Calculated properties

[r2SCAN] ordered Ge0.5Si0.5O2 in Cmmm, external pressure of 4 GPa: lowest optical phonon frequency at Γ (imaginary shown as negative) = 190.6 cm⁻¹, lattice thermal conductivity at 300 K, averaged over x, y and z = 61.90 W m-1 K-1, average κ_L at 300 K (isotopically pure) = 65.31 W m-1 K-1
[rVV10] NiPSe3 in C2/m, +3.6% biaxial strain in the (001) plane (remark: not the ground state): lowest optical phonon frequency at Γ (imaginary shown as negative) = 64.88 cm⁻¹
[r2SCAN] Sc7YSr4O16 in Pm: density = 4.698 g cm⁻³, mean nearest-neighbour (NN) spacing = 2.173 angstrom, lattice parameter a = 9.766 angstrom, lattice parameter b = 3.215 angstrom, c-axis length = 11.37 angstrom, conventional unit cell angle β = 90.46 °
[PBEsol] In2B4As3Sb3 in P3m1: heat of formation = 0.29 eV per atom
[r2SCAN] AlIn2As2Sb in I-4m2: lowest optical phonon frequency at Γ (imaginary shown as negative) = 44.36 cm⁻¹, lattice thermal conductivity at 300 K, averaged over x, y and z = 11.51 W m-1 K-1, in-plane (⊥ c) lattice thermal conductivity at 300 K = 13.43 W m-1 K-1, average κ_L at 300 K (isotopically pure) = 11.54 W m-1 K-1
[HSE06] IrTi in Cmmm, -0.75% equibiaxial strain in (001): volume = 14.6 Å3/atom [experiment: unstrained IrTi (P4/mmm): volume 14.74 Å³/atom (diffraction)]
[r2SCAN] ZnTe in P6_422: heat of formation = -0.41 eV per atom [experiment: ZnTe (F-43m): formation enthalpy -28.1 kcal/mol (298 K)]
[LDA] Ca3PBr3 in Pm-3m, uniaxial [001] strain of -1.5% (remark: without LO-TO splitting): highest Γ-point phonon frequency = 264 cm⁻¹
[DD-r2SCANH] BS in P-3m1: calculated E_g (direct) = 4.568 eV
[rVV10] ordered Al0.25In0.75S2 in Cm (remark: doubtful): hole effective mass m_h* harmonically averaged over directions = 0.777 m0
[PBEsol] Al3Mo in P6_3/mmc: lowest optical phonon frequency at Γ (imaginary shown as negative) = -165.2 cm⁻¹
[AM05] Na2KH2F in Amm2 (remark: doubtful: it includes the strain energy of another functional's geometry): heat of formation = -0.94 eV per atom